Simulation summary

We ran PBEsol+D3 on a 2D sheet of GaTe (+4% in-plane uniaxial strain perpendicular to the shortest lattice vector, other dimensions fixed) and found that its direction-averaged hole mass mh (harmonic mean) is 0.357 m_0.

When PtPdGeSi (space group No. 11) is calculated with optB88-vdW, the electronic DOS in a window of about ±0.2 eV centered on the Fermi energy is 0.281 states/eV per atom.

When hexagonal La2O3 (space group P-3m1) is calculated with PBEsol, the frequency of the lowest Γ-point optical mode (negative values denote imaginary frequencies) is 103.8 cm⁻¹.

When IrPt2PdSi4 (space group Pm) is calculated with MACE-MPA-0 (machine-learned potential), the atomic volume is 14.9 Å^3/atom.

We ran HSE06@PBE on ZnAlPS (space group No. 160) (constrained to the ZnGaPS lattice) and found that its calculated energy band gap is 2.95 eV.

We ran rev-vdW-DF2 on trigonal Ge2Sb2Te5 (under biaxial strain of -3% in the (0001) plane, other dimensions fixed) and found that its strain-induced change in total energy is 20.00 meV/atom and its mean in-plane stress σ∥ (positive = tensile) is -3.384 GPa.

When Ta5O12 (space group No. 5) is calculated with CHGNet 0.3.0 (machine-learned potential) (remark: doubtful: it relaxed to a cell whose proportions differ from the given one's by over 8%), the atomic volume is 16.4 Å^3/atom.

We ran PBEsol on CoRhAs (space group P-62m) (at 6 GPa) and found that its atomic volume is 13.0 Å^3/atom. In the lab, CoRhAs (Pnma) at ambient pressure shows a volume of 12.99 Å³/atom (diffraction).

When inverse perovskite Ca3SnO is calculated with PBE, the B0 is 55 GPa.

When NaSn (space group No. 123) is calculated with PBEsol, the atomic volume is 25.2 Å^3/atom. When NaSn (I41/acd) is measured, the volume is 29.85 Å³/atom (295 K, diffraction).

We ran EAM (force field) on L12 Ni3Fe (space group No. 221) and found that its atomic volume is 11.1 Å^3/atom. Experiment gives Ni3Fe (Pm-3m) a volume of 11.14 Å³/atom (diffraction).

When ordered Hf0.25Zr0.25Ti0.5N (space group No. 65) is calculated with TPSS, the calculated energy band gap is 0.00 eV.

When Al3GaO6 (space group Cm) is calculated with PBE, the atomic volume is 10.0 Å^3/atom.

We ran vdW-DF-C09 on ordered Ta1.5Nb0.5CrN3 (space group No. 6) (AFM, alternating (001) planes) and found that its electronic DOS in a window of about ±0.4 eV centered on the Fermi energy is 0.480 states/eV per atom and its highest spin magnetic moment among all atomic sites is 1.425 μB.

When ordered LiTa0.5Nb0.5O3 (space group No. 12) is calculated with SCAN (remark: doubtful: it includes the strain energy of another functional's geometry), the relative energy vs. C2 ordering is -0.116 meV/atom.

We ran PBE on KLaRu2O6 (space group No. 123) (+4.5% [100]/[001] shear strain) (remark: doubtful) and found that its degree of spin polarisation around EF is 13.03 % and its highest spin magnetic moment among all atomic sites is 0.339 μB.

When α-Al2O3 (space group No. 167) (at a pressure of 5 GPa) is calculated with PET-MAD-S 1.6 (machine-learned potential), the frequency of the lowest Γ-point optical mode (negative values denote imaginary frequencies) is 315.3 cm⁻¹.

We ran PBE+U on CoFeF5 (space group No. 14) and found that its highest spin magnetic moment among all atomic sites is 4.410 μB.

We ran LDA on Ta3Ti2WN6 (space group No. 143) (under biaxial strain of +2.4% in the (0001) plane, other dimensions fixed) and found that its calculated energy band gap is 0.00 eV.

When Ag3Bi (space group Pm-3m) is calculated with LDA, the enthalpy of formation is 0.09 eV atom⁻¹.

We ran PBE on fcc Cu and found that its elastic stiffness c44 is 78.29 GPa, its ν_VRH is 0.340, its polycrystalline longitudinal sound velocity is 4.867 km s⁻¹, its vt (polycrystal) is 2.395 km s⁻¹ and its elastic Debye temperature θD is 349.5 K. Measurements on it find a C44 of 75.4 GPa (cubic, single crystal, 298 K), a Poisson's ratio of 0.35 (fcc), a longitudinal speed of sound of 5 km/s (298 K), a transverse speed of sound of 2320 m/s (A1 (fcc)) and a Debye temperature of 340 K (fcc).

When Ag2S (space group Cmcm) (-1.5% biaxial strain in the (001) plane, other dimensions held) is calculated with PBEsol, the frequency of the lowest Γ-point optical mode (negative values denote imaginary frequencies) is 34.72 cm⁻¹.

When rutile-type CaBr2 (space group P42/mnm) is calculated with PBE, the atomic volume is 34.5 Å^3/atom. Experiment gives CaBr2 (Pnnm) a volume of 32.74 Å³/atom (diffraction).

We ran PBE on MgCrF4 (space group No. 65) (remark: doubtful) and found that its enthalpy of formation is -2.89 eV atom⁻¹.

When AlCu (space group No. 194) (constrained to the SnCu lattice) is calculated with PBE (remark: without LO-TO splitting), the top zone-centre optical mode is 201 cm⁻¹.

We ran LDA on Al7P2As5 (space group R3m) (+1% biaxial strain in the (0001) plane) and found that its effective mass of electrons is 0.37 m_0.

When Y3Hf3CoHg2 (space group No. 38) is calculated with PBE (remark: doubtful: it includes the strain energy of another functional's geometry), the enthalpy of formation is -0.19 eV atom⁻¹.

When a 2D sheet of In2GaAl3S9 is calculated with PBEsol (remark: doubtful), the EA is 5.54 eV.

We ran PET-OMat-S (machine-learned potential) on ordered TiTa0.5Nb0.5Ru2 (space group No. 123) (+1% biaxial strain parallel to (001)) and found that its strain-induced change in total energy is 2.520 meV/atom and its mean in-plane stress σ∥ (positive = tensile) is 2.686 GPa.

We ran PBEsol on ordered Sc0.5In0.5N (space group No. 12) (-0.5% biaxial strain parallel to (001)) and found that its a is 10.65 Å, its length of lattice vector b is 3.220 Å, its unit-cell parameter c is 5.592 Å, its theoretical density is 6.586 g/cc, its average nearest-neighbour interatomic distance is 2.249 Å and its minimum first-shell distance around Sc is 2.219 Å.

We ran PBE on MgZnGeO4 (space group I212121) (+2.4% uniaxial strain along [010]) and found that its strain-induced change in total energy is 1.138 meV/atom and its σ (uniaxial, tension positive) is 1.335 GPa.

When Sn4SSeTe2 (space group Pm) is calculated with r2SCAN+rVV10, the direction-averaged hole mass mh (harmonic mean) is 0.370 m_0.